Computed values

wurtzite GaSb (space group P63mc); PBEsol; lattice parameter a: 4.308 angstrom; c: 7.098 angstrom; mass density: 5.576 g/cm3; average nearest-neighbour interatomic distance: 2.643 angstrom; shortest bond length from Sb to its first coordination sphere: 2.643 angstrom; longest Sb bond length in the first coordination shell: 2.655 angstrom; vs lab value: GaSb (zincblende, F-43m): density 5.614 g/cm³
Ba1 O6 Sr1 Ti2 (space group Fm-3m), uniaxial strain ε = +3% along [111]; PBEsol; lattice parameter a: 7.910 angstrom; mass density: 5.598 g/cm3; average nearest-neighbour interatomic distance: 2.134 angstrom; shortest bond length from Ba to its first coordination sphere: 2.762 angstrom; longest Ba bond length in the first coordination shell: 2.830 angstrom; mean ε_trans: -0.659 %
CdZnTe2 (space group R3m); PBEsol; lattice parameter a: 4.421 angstrom; c: 21.80 angstrom; mass density: 5.846 g/cm3; average nearest-neighbour interatomic distance: 2.670 angstrom; shortest bond length from Zn to its first coordination sphere: 2.622 angstrom; longest Zn bond length in the first coordination shell: 2.674 angstrom
Ge1 Si1 (space group Cm); LDA; lattice parameter a: 14.47 angstrom; unit cell dimension b: 3.886 angstrom; c: 9.283 angstrom; mass density: 3.998 g/cm3; average nearest-neighbour interatomic distance: 2.365 angstrom; angle between the a and c axes of the conventional cell: 106.0 degrees
Te1 Zn1; PBEsol; lattice parameter a: 6.069 angstrom; mass density: 5.735 g/cm3; average nearest-neighbour interatomic distance: 2.628 angstrom; shortest bond length from Zn to its first coordination sphere: 2.628 angstrom; longest Zn bond length in the first coordination shell: 2.628 angstrom; vs lab value: a = 6.09 Å (zincblende, 300 K), density 5.6 g/cm³
Cu3 Ti2 W1 (space group P3m1), pressure: 15 GPa; PBEsol; lattice parameter a: 2.610 angstrom; c: 13.09 angstrom; mass density: 10.11 g/cm3; average nearest-neighbour interatomic distance: 2.567 angstrom; average distance from the W site to its 12 nearest neighbors: 2.680 angstrom
Hf1 N8 Si5 (space group I-4), uniaxial strain ε = -1.6% along [001]; PBEsol; lattice parameter a: 6.709 angstrom; c: 6.479 angstrom; mass density: 4.907 g/cm3; average nearest-neighbour interatomic distance: 1.756 angstrom; shortest bond length from N to its first coordination sphere: 1.707 angstrom; longest N bond length in the first coordination shell: 1.809 angstrom
Bi1 S1 Sb3 Se2 Te3 (space group Cm); PBE+D3(BJ); lattice parameter a: 19.77 angstrom; unit cell dimension b: 4.160 angstrom; c: 7.147 angstrom; mass density: 6.548 g/cm3; average nearest-neighbour interatomic distance: 2.867 angstrom; angle between the a and c axes of the conventional cell: 98.12 degrees
Ge1 O8 Si3 (space group C2/m), -3% (100) biaxial strain; PBE; lattice parameter a: 8.828 angstrom; unit cell dimension b: 5.335 angstrom; c: 4.170 angstrom; mass density: 4.817 g/cm3; average nearest-neighbour interatomic distance: 1.759 angstrom; shortest bond length from Si to its first coordination sphere: 1.745 angstrom
Ge1 S3 Sn4 Te2 (space group Cm); PBEsol; lattice parameter a: 7.203 angstrom; unit cell dimension b: 4.158 angstrom; c: 17.24 angstrom; mass density: 5.839 g/cm3; average nearest-neighbour interatomic distance: 2.852 angstrom; angle between the a and c axes of the conventional cell: 98.04 degrees
Mn1 Na1 Ni1 O4 (space group Imma); PBE+U; lattice parameter a: 5.889 angstrom; unit cell dimension b: 6.084 angstrom; c: 8.828 angstrom
rutile SnO2 (space group P42/mnm), -1% uniaxial strain along [001]; PBEsol; lattice parameter a: 4.791 angstrom; c: 3.184 angstrom; mass density: 6.848 g/cm3; average nearest-neighbour interatomic distance: 2.065 angstrom; shortest bond length from Sn to its first coordination sphere: 2.065 angstrom; longest Sn bond length in the first coordination shell: 2.072 angstrom; vs lab value: unstrained SnO2 (P42/mnm): density 7 g/cm³ (288 to 298 K); unstrained SnO2 (tetragonal, P42/mnm): a = 4.737, c = 3.185 Å
YFeCu (space group Imma), -1% biaxial strain in the (001) plane; PBE; lattice parameter a: 5.020 angstrom; unit cell dimension b: 5.115 angstrom; c: 7.625 angstrom; mass density: 7.066 g/cm3; average nearest-neighbour interatomic distance: 2.678 angstrom; shortest bond length from Y to its first coordination sphere: 2.966 angstrom
Cr4 Fe4 Mn4 Y1 (space group I4/mmm); PBE; lattice parameter a: 8.245 angstrom; c: 4.742 angstrom
Fe1 Ga4 Tb1 (space group Cmcm); PBE; lattice parameter a: 4.107 angstrom; unit cell dimension b: 15.69 angstrom; c: 6.508 angstrom
Mo1 W4 (space group R-3m), +1% (0001) biaxial strain; PBEsol; lattice parameter a: 4.497 angstrom; c: 13.53 angstrom; mass density: 17.48 g/cm3; average nearest-neighbour interatomic distance: 2.705 angstrom; shortest bond length from W to its first coordination sphere: 2.704 angstrom; longest W bond length in the first coordination shell: 2.750 angstrom
tetragonal SnO, +1.6% (001) biaxial strain; PBE+D3(BJ); lattice parameter a: 3.899 angstrom; c: 4.694 angstrom; mass density: 6.270 g/cm3; average nearest-neighbour interatomic distance: 2.259 angstrom; shortest bond length from Sn to its first coordination sphere: 2.259 angstrom; longest Sn bond length in the first coordination shell: 2.259 angstrom; vs lab value: unstrained SnO (P4/nmm): a = 3.8, c = 4.84 Å; unstrained SnO (tetragonal, P4/nmm): density 6.39 g/cm³
Al10 Ti1 W1 (space group P312), uniaxial strain ε = -3% along [0001]; PBEsol; lattice parameter a: 4.945 angstrom; c: 8.689 angstrom; mass density: 4.527 g/cm3; average nearest-neighbour interatomic distance: 2.714 angstrom; shortest bond length from Al to its first coordination sphere: 2.702 angstrom; longest Al bond length in the first coordination shell: 2.901 angstrom
Co3 Fe1 Si4 (space group R3); PBEsol; lattice parameter a: 6.222 angstrom; c: 7.600 angstrom; mass density: 6.745 g/cm3; average nearest-neighbour interatomic distance: 2.286 angstrom
Au1 In1 Sn2 (space group Fm-3m); PBE; lattice parameter a: 7.356 angstrom; mass density: 9.166 g/cm3; average nearest-neighbour interatomic distance: 3.185 angstrom
As2 Cr1 Mg2 O9 (space group Iba2); PBE+U; lattice parameter a: 9.192 angstrom; unit cell dimension b: 9.202 angstrom; c: 9.725 angstrom
vacancy-ordered double perovskite Rb2ZrCl6; PBE; lattice parameter a: 10.47 angstrom; mass density: 2.751 g/cm3; average nearest-neighbour interatomic distance: 2.753 angstrom; vs lab value: a = 10.2 Å (K2PtCl6 type (J1_1)), density 2.94 g/cm³ (298 K)
Ge3 Ni2 Pt2 Si1 (space group Pm), uniaxial strain ε = +0.5% along [001]; PBEsol; lattice parameter a: 5.374 angstrom; unit cell dimension b: 3.557 angstrom; c: 6.014 angstrom; mass density: 10.88 g/cm3; average nearest-neighbour interatomic distance: 2.374 angstrom; shortest bond length from Pt to its first coordination sphere: 2.409 angstrom
GeSb2Se2Te2 (space group Imm2), at 2 GPa; PBEsol; lattice parameter a: 5.740 angstrom; unit cell dimension b: 5.819 angstrom; c: 11.44 angstrom; mass density: 6.340 g/cm3; average nearest-neighbour interatomic distance: 2.717 angstrom; shortest bond length from Sb to its first coordination sphere: 2.602 angstrom
quartz-type GeO2; PBE; lattice parameter a: 5.089 angstrom; c: 5.766 angstrom; mass density: 4.031 g/cm3; average nearest-neighbour interatomic distance: 1.766 angstrom; shortest bond length from Ge to its first coordination sphere: 1.766 angstrom; longest Ge bond length in the first coordination shell: 1.771 angstrom; vs lab value: a = 4.98 Å (quartz), density 4.25 g/cm³ (hexagonal, 298 K)
Hf1 N2 Zr1 (space group P-6m2), -1.5% (0001) biaxial strain; PBE; lattice parameter a: 3.125 angstrom; c: 16.54 angstrom; mass density: 10.60 g/cm3; average nearest-neighbour interatomic distance: 2.263 angstrom; shortest bond length from Zr to its first coordination sphere: 2.271 angstrom; longest Zr bond length in the first coordination shell: 2.289 angstrom
Ag2 Co1 F7 Mg1 (space group Ima2); PBE+U; lattice parameter a: 10.47 angstrom; unit cell dimension b: 7.654 angstrom; c: 7.374 angstrom
B2 O6 Sc1 Y1 (space group R-3), +2% (0001) biaxial strain; PBE; lattice parameter a: 4.991 angstrom; c: 15.71 angstrom; mass density: 3.696 g/cm3; average nearest-neighbour interatomic distance: 1.563 angstrom; shortest bond length from Sc to its first coordination sphere: 2.153 angstrom; longest Sc bond length in the first coordination shell: 2.153 angstrom
As4 C1 Zr4 (space group I4/mmm), -3.6% (001) biaxial strain; PBEsol; lattice parameter a: 4.472 angstrom; c: 22.58 angstrom; mass density: 4.976 g/cm3; average nearest-neighbour interatomic distance: 2.482 angstrom; shortest bond length from As to its first coordination sphere: 2.603 angstrom; longest As bond length in the first coordination shell: 2.806 angstrom
SnGeSc2Sb2S8 (space group C222); PBEsol; lattice parameter a: 7.590 angstrom; unit cell dimension b: 10.71 angstrom; c: 7.605 angstrom; mass density: 4.199 g/cm3; average nearest-neighbour interatomic distance: 2.586 angstrom; shortest bond length from Ge to its first coordination sphere: 2.597 angstrom
layered perovskite K2MnF4, -0.5% (001) biaxial strain; PBEsol; lattice parameter a: 4.137 angstrom; c: 13.16 angstrom; mass density: 3.083 g/cm3; average nearest-neighbour interatomic distance: 2.220 angstrom; shortest bond length from K to its first coordination sphere: 2.572 angstrom; longest K bond length in the first coordination shell: 2.931 angstrom; vs lab value: unstrained K2MnF4 (K2NiF4 type, I4/mmm): a = 4.174, c = 13.272 Å, density 3 g/cm³ (pycnometry)
Bi1 Fe2 O6 Ti1 (space group R3), uniaxial strain ε = +0.8% along [1-100]; PBEsol (remark: not the ground state); lattice parameter a: 5.319 angstrom; c: 14.15 angstrom; mass density: 6.716 g/cm3; average nearest-neighbour interatomic distance: 1.977 angstrom; shortest bond length from Fe to its first coordination sphere: 1.943 angstrom; mean ε_trans: -0.311 %